DFT results

Task: estimate the DFT-PBEsol result for L10 InMg (remark: doubtful).
Answer: mean Fermi velocity ⟨v$_{F}$⟩ 12.64 10⁵ m/s

Q: What does DFT-r2SCAN give for silver lanthanum double molybdate (LaAgMo$_{2}$O$_{8}$) (I$\bar{4}$) (+1.5% biaxial strain in the (001) plane)?
A: The strain energy per atom is 2.614 meV per atom and the direction-averaged in-plane stress σ$_{ip}$ (positive for tension) is 1.946 GPa.

Q: What does DFT-r2SCAN give for CN$_{2}$SiTi$_{4}$ (Pmm2)?
A: The formation energy is -0.9 eV atom⁻¹.

Q: What does SevenNet-0 (machine-learned potential) give for CdPb$_{3}$S$_{6}$Sn$_{2}$ (Pm) (at 1.5 GPa)?
A: The V/N is 25 Å³/atom.

Q: What does DFT-PBEsol give for O$_{6}$Pb$_{3}$Sn (R$\bar{3}$) (+1% uniaxial strain along [11-20])?
A: The static dielectric constant κ is 49.

Task: estimate the DFT-HSE06 result for AsN$_{6}$PZn$_{4}$ (Cm).
Answer: formation energy -0.2 eV atom⁻¹

Q: What does HSEsol give for AlHfN$_{2}$Y (C2/m) (remark: doubtful: it includes the strain energy of another functional's geometry)?
A: The ΔH$_{mix}$ relative to Al$_{2}$HfN$_{2}$ (R$\bar{3}$m) and Y$_{2}$HfN$_{2}$ (R$\bar{3}$m) is -55.77 meV per atom.

Task: estimate the vdW-DF-C09 result for AlF$_{6}$Rh (R$\bar{3}$).
Answer: calculated E$_{gap}$ 1.9 eV

Task: estimate the DFT-HSE06 result for BaSiTe$_{3}$ (C2/m).
Answer: density 4.987 g/cm³, mean NN distance 2.698 Å, a-axis length 12.53 Å, lattice parameter b 10.19 Å, lattice parameter c 5.740 Å and lattice angle β of the conventional cell 94.55 deg

Q: What does PET-OMat-S (machine-learned potential) give for C$_{5}$MoNb$_{2}$W$_{2}$ (P3m1)?
A: The bulk elastic modulus is 322 GPa.

Task: estimate the PET-OMat-S (machine-learned potential) result for Ge$_{5}$S$_{4}$Te (R$\bar{3}$m) (remark: without LO-TO splitting).
Answer: highest-frequency Γ mode without LO–TO splitting 248 cm⁻¹

Q: What does DFT-HSE06 give for S$_{2}$SbY$_{3}$ (Immm)?
A: The D(E) averaged from about 0.2 eV below to about 0.2 eV above E$_{F}$ is 0.349 states/eV per atom.

Experimentally, Al0.5In0.5P (alloy, F-43m) has a smallest direct gap of 2.69 eV (film, 5 K).
Q: What does r2SCANh give for AlInP$_{2}$ (P$\bar{4}$m2) (+1.5% biaxial strain in the (100) plane)?
A: The calculated E$_{gap}$ is 2.1 eV.

Task: estimate the DFT-PBEsol result for ZrB (Cmcm).
Answer: V/N 13 Å³/atom

Task: estimate the DFT-HSE06 result for SnZn4Se5 (I-4).
Answer: density 5.018 g/cm³, mean NN distance 2.519 Å, a-axis length 9.278 Å, lattice parameter c 5.960 Å and avg. NN distance at the Zn site (4 neighbors) 2.486 Å

Task: estimate the r2SCAN+D4 result for AgI$_{3}$Na$_{2}$ (Immm) (remark: doubtful: it includes the strain energy of another functional's geometry).
Answer: formation energy -1.2 eV atom⁻¹

Q: What does DFT-r2SCAN give for Ge$_{4}$O$_{3}$S$_{5}$ (P1)?
A: The calculated E$_{gap}$ is 2.6 eV.

Q: What does vdW-DF3-opt1 give for Br$_{4}$Cl$_{2}$InSr$_{2}$Tl (Pm)?
A: The V/N is 33 Å³/atom.

Task: estimate the DFT-PBEsol result for CoCu$_{2}$ (C2/m).
Answer: formation energy 0.2 eV atom⁻¹

Q: What does PET-MAD-S 1.6 (machine-learned potential) give for Ti2N2O (I4/mmm)?
A: The V/N is 14 Å³/atom.

Task: estimate the DFT-r2SCAN result for Ba2AgO2I (R-3m).
Answer: V/N 29 Å³/atom

Q: What does MEAM (force field) give for B19 PtV (Pmma) (+0.8% uniaxial strain along [010])?
A: The strain energy per atom is 1.733 meV per atom and the tension-positive uniaxial stress is 5.277 GPa.

Q: What does DFT-PBEsol give for NiRuSi$_{2}$ (P4mm)?
A: The bulk elastic modulus is 215 GPa.

Task: estimate the DFT-r2SCAN result for Hg$_{5}$S$_{5}$TeZn (Cm) (on the lattice of Pb5ZnS5Te).
Answer: mean NN distance 2.462 Å and average distance from the Hg site to its first coordination shell 2.863 Å

Task: estimate the PET-OMat-S (machine-learned potential) result for AuHfZn (P$\bar{6}$m2).
Answer: lowest Γ-point phonon frequency excluding acoustic modes (imaginary reported as negative) 72.96 cm⁻¹

Task: estimate the DFT-r2SCAN result for Al$_{3}$Ga (Cmmm).
Answer: electron-phonon mass enhancement parameter λ 0.527 and electron mean free path (EMFP) at 300 K 15.90 nm

Task: estimate the DFT-PBEsol result for KO$_{2}$Rh (R3m).
Answer: static dielectric constant κ 10

Task: estimate the PET-OMat-S (machine-learned potential) result for Ni4InAl3 (P4/mmm).
Answer: bulk elastic modulus 143 GPa

Q: What does r2SCAN+D3(BJ) give for RhTaZr$_{2}$ (Cmmm)?
A: The V/N is 19 Å³/atom.

Q: What does DFT (LDA) give for chromium(II) pyrophosphate (Cr$_{2}$P$_{2}$O$_{7}$) (C2/m) (remark: not the ground state)?
A: The maximum atom-resolved spin moment is 3.979 Bohr magnetons.

Task: estimate the rVV10 result for CRe$_{3}$ (P$\bar{6}$m2).
Answer: D(E) averaged from about 0.4 eV below to about 0.4 eV above E$_{F}$ 0.419 states/eV per atom

Q: What does DFT-HSE06 give for CaO$_{6}$SeSn (P312)?
A: The calculated E$_{gap}$ is 4.2 eV.